First-principles data

r2SCAN+rVV10 gives ordered Hf0.5Zr0.5N in P4/mmm a DOS near E_F (about ±0.4 eV) of 0.310 states/eV per atom and a mixing energy relative to HfN and ZrN in the Fm-3m structure of 4.373 meV atom⁻¹. DFT-PBE predicts that the (0001) surface of β-Si3N4 in P63/m (7.3 Å film) has an E_vac − E_CBM of 3.91 eV. Measurements on Si3N4 (amorphous) find an electron affinity of 2 eV. PBE0 gives neutral antisite S on the Tl sublattice (6-fold site) in NbS2Se2Tl3 in Fmm2 (32-atom simulation cell) a calculated max. energy gap near E_F of 1.866 eV, a calculated energy of the lowest unoccupied state relative to the highest occupied state of 1.363 eV, a total spin moment per cell of 1 Bohr magnetons and a max. atomic spin moment m_s of 0.275 Bohr magnetons. DFT-PBEsol predicts that Pb substituting for Bi (site 1 of 3) in PtBi2 in P31m (16.7% Pb) has a DOS near E_F (about ±0.4 eV) of 0.418 states/eV per atom. DFT-PBEsol predicts that the (010) surface of In2GaAl2As5 in Cm (8.3 Å film) has an average nearest-neighbour interatomic distance of 2.479 Å, a vertical distance between the film's topmost and bottommost nuclei of 6.923 Å and a shortest nearest-neighbor distance of 2.421 Å. DFT-PBEsol predicts that the (1 0 0) Ca2Sb surface in I4/mmm (film 9.4 angstroms in thickness) has a surface energy of 0.66 J/m². HSE06+D4 gives a 2D form of HLiO in P4/nmm (4-layer-thick film) a calculated band-gap energy of 5.33 eV. DFT (r2SCAN) gives a Ge-on-Si substitution (6-fold site) in NbReSi in P-62m (16.7% Ge-doped) a unit-cell parameter a of 6.795 Å, a c lattice constant of 3.392 Å, an average nearest-neighbor distance at the 6-coordinate dopant site of 2.505 Å and a volume change per atom of 1.409 %. DFT (r2SCAN) predicts that Th2SiGe in Pmc21 has a unit-cell parameter a of 4.275 Å, a b of 5.944 Å, a c lattice constant of 7.917 Å, a density of 9.324 g cm⁻³, an average nearest-neighbour interatomic distance of 2.937 Å and a shortest nearest-neighbor distance of 2.813 Å. DFT-PBEsol gives CrMn3Te4 in P-3m1 (remark: not the ground state; doubtful) a magnetization M of 1.79 μB/atom. DFT-PBEsol gives CoNiPdRuSi8 in Cm an average distance from Co to its 8 nearest neighbors of 2.325 Å and an average distance from Pd to its 8 nearest neighbors of 2.459 Å. DFT (r2SCAN) gives an Y-on-Th substitution in BaBr6Th in Pmma (substitution level 1/4) (remark: doubtful: it includes the strain energy of another functional's geometry) an energy of substitution of 2.25 eV. DFT (LDA) predicts that a 2D form of HfTaTe4 in P2/m (1 ML) has a work function Φ of 4.74 eV. DFT-PBE gives the (11-20) AuNiSb2 surface in P-3m1 (film 8.4 angstroms in thickness) a work function Φ of 4.56 eV. DFT-PBE gives InGaAl2O6 in R3 a Hill shear modulus of 93.70 GPa, an E_Hill of 242.3 GPa, a highest Γ-point phonon frequency of the simulation cell of 658.3 cm^-1, a mixing energy relative to GaAlO3 and InAlO3 in the R32 structure of 4.573 meV atom⁻¹, a Hill-averaged Poisson ratio of 0.293 and a longitudinal sound velocity v_l (polycrystalline) of 7.635 km/s. DFT-PBEsol gives the (0 1 0) CoScSi surface in Pnma (film 5.9 angstroms in thickness) an average nearest-neighbour interatomic distance of 2.380 Å, a vertical distance between the film's topmost and bottommost nuclei of 3.879 Å and a shortest nearest-neighbor distance of 2.252 Å. DFT (r2SCAN) predicts that a neutral interstitial Li atom in ordered Sc0.75In0.25N in Pmmm (32-atom simulation cell) (remark: doubtful) has a total spin moment per cell of 0.182 Bohr magnetons and a max. atomic spin moment m_s of 0.016 Bohr magnetons. SCAN predicts that an Al-on-Ge substitution (site 1 of 2) in Ge2HfO8Ti in I-4m2 (substitution level 1/4) has a total spin moment per cell of 1 Bohr magnetons and a max. atomic spin moment m_s of 0.152 Bohr magnetons. PBE+D3(BJ) predicts that SnF4 in I4/mmm has a volume per atom of 13.8 Å^3/atom. Experimentally, it has a volume of 13.01 Å³/atom (diffraction). MACE-MPA-0+D3(BJ) (machine-learned potential) predicts that a neutral interstitial H atom in alumotantite (AlO4Ta) (vs. pure elements, 48 atoms/cell) has a ΔE_f of -1.22 eV. AM05 gives Sb substituting for W (site 2 of 2) in WMoN2 in P3m1 (1 in 8) a DOS near E_F (about ±0.4 eV) of 0.464 states/eV per atom. revPBE gives Ba4NbO12Sc2Ta in I4/mmm a calculated band-gap energy of 0.78 eV. DFT-PBEsol predicts that the (0 1 0) HfPdSi surface in Pnma (film 7.8 angstroms in thickness) (remark: doubtful: it includes the strain energy of another functional's geometry) has a surface energy of 2.62 J/m². DFT-PBEsol predicts that a neutral Sb interstitial in GaAl4Sb5 in Imm2 (30-atom cell) (remark: doubtful) has a calculated max. energy gap near E_F of 0.349 eV. Measurements on Al0.8Ga0.2Sb (alloy, F-43m) find a band gap of 1.49 eV (300 K, cast ingot, p-type 8.6e17 to 2.8e18 cm-3, optical).